Rb3K2AgSb2 [R-3m]
functional: MACE-MPA-0 (machine-learned potential)
formation energy: -0.4 eV/atom

Cs2PbBr4 [C2/m], (100) surface, 12.5 Å film
functional: HISS+SOC
ionization energy: 6.2 eV

Ta3Mo2Rh [P4/mmm]
functional: PBEsol
density of states within about 0.2 eV of the Fermi level: 0.673 states/eV per atom
shear modulus (Hill average): 79.76 GPa
Young's modulus (Hill average): 216.0 GPa
elastic constant C11: 385.8 GPa
elastic constant C12: 200.6 GPa
elastic constant C13: 160.9 GPa

ZnAs2 [P2_1/c]
functional: r2SCAN
lattice constant a: 9.259 Å
lattice constant b: 7.698 Å
lattice constant c: 8.023 Å
β of the conventional cell: 102.5 °
measured: a = 9.287, b = 7.691, c = 8.01 Å (X-ray diffraction, on the paper's own axes)